Simulation summary

compound  symmetry  system  method  remark  result  measured
rhombohedral Tl$_{2}$Mn$_{3}$BiO$_{8}$  R$\bar{3}$m, no. 166  -  PBE+U  -  average volume per atom 14.4 Å³ per atom  -
monoclinic Pt$_{3}$S$_{2}$Se$_{4}$  C2/m, no. 12  ordering with C2/m symmetry, 44% of pairs unlike  PET-OMAD-S (machine-learned potential)  doubtful: it includes the strain energy of another functional's geometry  E$_{form}$ -0.41 eV atom⁻¹  -
orthorhombic GeSi$_{5}$  Pmma, no. 51  [010] axis strained uniaxially by -2.4%  DFT-PBEsol  -  average volume per atom 20.3 Å³ per atom  -
WMoO6  -  sheet, +1% uniaxial strain in its plane, at right angles to a shortest lattice vector  DFT-PBEsol  doubtful  E$_{vac}$ − E$_{CBM}$ 7.40 eV  -
BiSbS$_{3}$  -  2D slab  HSE03  -  calculated bandgap energy 1.24 eV  -
monoclinic Sn$_{3}$S$_{2}$Se  C2/m, no. 12  -  HSE06@PBE  -  calculated bandgap energy 0.53 eV  -
B5NP4  Cm  -3% uniaxial strain along [010]  GFN1-xTB (tight binding)  -  reciprocal of the direction-averaged inverse hole effective mass 0.294 mₑ; strain energy 10.93 meV atom⁻¹; uniaxial stress (tension positive) -11.38 GPa  -
tetragonal K$_{3}$VF$_{7}$  P4/mbm, no. 127  -  PBE+U  -  a-axis length 8.089 Å; cell parameter along the c axis 5.692 Å  -
trigonal Ge$_{5}$Si  P$\bar{3}$m1, no. 164  -  Tersoff (force field)  without LO-TO splitting  maximum zone-center phonon frequency (no LO-TO splitting) 427 cm⁻¹  -
GeTaVS$_{6}$  -  2D slab  SCAN  -  ionisation energy 5.69 eV  -
monoclinic FeCoSn$_{2}$  P2/m, no. 10  -  DFT (r2SCAN)  -  DOS near E$_{F}$ (about ±0.4 eV) 0.699 states/eV per atom; spin polarization near E$_{F}$ -32.60 %; maximum local spin moment 2.562 μ_B  -
tetragonal Hf$_{4}$NbN$_{5}$  I4/mmm, no. 139  -  DFT-PBEsol  -  DOS near E$_{F}$ (about ±0.2 eV) 0.286 states/eV per atom  -
rhombohedral Cu$_{3}$AsSe$_{3}$  R3c, no. 161  -  DFT-PBEsol  -  calculated bandgap energy 0.23 eV  -
hexagonal TaGe  P6$_{3}$/mmc, no. 194  -  DFT (LDA)  -  lowest optical phonon frequency at Γ (imaginary shown as negative) 39.53 cm⁻¹  -
CaGaGeH  P3m1  -  PET-OMat-S (machine-learned potential)  without LO-TO splitting  maximum zone-center phonon frequency (no LO-TO splitting) 1159 cm⁻¹  -
rhombohedral VO  R$\bar{3}$m, no. 166  -  WC  -  magnetic moment per atom 0.00 Bohr magnetons per atom  -
rhombohedral ordered K$_{0.5}$Li$_{0.5}$BiO$_{3}$  R32, no. 155  cell parameters taken from KLiNb$_{2}$O$_{6}$  DFT-PBEsol  doubtful  reciprocal of the direction-averaged inverse hole effective mass 2.541 mₑ  -
In2Al4N3As3  Cm  -  DFT (r2SCAN)  -  DOS near E$_{F}$ (about ±0.4 eV) 0.032 states/eV per atom  -
Li2GaAlGe2  Ima2  -  PET-OMat-S (machine-learned potential)  -  G$_{VRH}$ 47.73 GPa; isotropic Young's modulus in the Voigt–Reuss–Hill (VRH) scheme 113.7 GPa; maximum zone-centre vibrational frequency of the computational cell 368.2 cm⁻¹; E − E(R3m ordering) 0.618 meV atom⁻¹; VRH Poisson's ratio 0.191; longitudinal sound speed in the polycrystalline material 5.676 km/s  -
rhombohedral ordered Mg$_{0.5}$Cd$_{0.5}$SnO$_{3}$  R3, no. 146  (0001)-plane biaxial strain: -1%  PBEsol+D3  -  reciprocal of the direction-averaged inverse hole effective mass 2.061 mₑ  -
hexagonal WS$_{2}$  P6$_{3}$/mmc, no. 194  [1$\bar{1}$00] axis strained uniaxially by -0.75%  GW (G₀W₀@PBE)  -  calculated bandgap energy 1.36 eV  unstrained WS2 (P63/mmc): band gap = 1.3 eV (approximate)
SnHgSe$_{2}$  -  2D slab  DFT-PBE  -  DOS near E$_{F}$ (about ±0.2 eV) 0.387 states/eV per atom  -
orthorhombic ordered Mg$_{0.4}$Zn$_{0.6}$O  Imm2, no. 44  (001)-plane biaxial strain: -2.25%  DFT (LDA)  -  average volume per atom 11.4 Å³ per atom  -
hexagonal ScFe$_{6}$Ge$_{6}$  P6/mmm, no. 191  collinear AFM, moments changing sign from one (0001) plane to the next  DFT-PBEsol  -  DOS near E$_{F}$ (about ±0.4 eV) 0.734 states/eV per atom; maximum local spin moment 1.916 μ_B  ScFe6Ge6 (P6/mmm): ordered moment = 1.52 μB (for Fe, 2 K, powder neutron diffraction)